Computed values

Calculations on CoH5Sr2 (space group I4mm, No. 107) with PBEsol yield an elastic constant C13 of 21.75 GPa, an elastic constant C33 of 97.45 GPa, an elastic constant C44 of 26.43 GPa, a Poisson's ratio (Hill average) of 0.231, a longitudinal speed of sound in a polycrystal of 4.666 km/s and a transverse speed of sound in a polycrystal of 2.758 km/s.
With r²SCAN+D3(BJ), we obtain for C5H4N2O2 (space group P21/m) a volume of 10 Å³ per atom. When C5H4N2O2 (P21/m) is measured, the volume is 10.17 Å³/atom (293 K, diffraction).
Calculations on Cu3O4V (space group I-42m, No. 121) with PET-OMAD-S (machine-learned potential) yield a volume of 11 Å³ per atom.
Calculations on NiTa3 (space group Pm-3n, No. 223) with PET-OMat-S (machine-learned potential) yield a formation energy of -0.1 eV per atom.
Calculations on Mg3Rh4Ti (space group P4/mmm, No. 123) (uniaxial [001] strain of +3.6%, laterally clamped) with PET-OMAD-S (machine-learned potential) yield an energy relative to the unstrained cell of 10.89 meV/atom and a uniaxial stress, positive in tension of 6.412 GPa.
With r²SCAN, we obtain for AlNdZn (space group P-62m, No. 189) a density of states within about 0.2 eV of the Fermi level of 0.673 states/eV per atom, a spin polarisation near the Fermi level of 28.82 % and a largest spin moment on one atom of 2.960 μB.
Calculations on C2HfSe2Ti3 (space group P3m1, No. 156) with HSE12s yield a calculated band gap of 0.0 eV.
With PBEsol, we obtain for Br6CsMnSc (space group P312, No. 149) (remark: doubtful) a hole mass (harmonic mean over directions) of 3.847 m_e.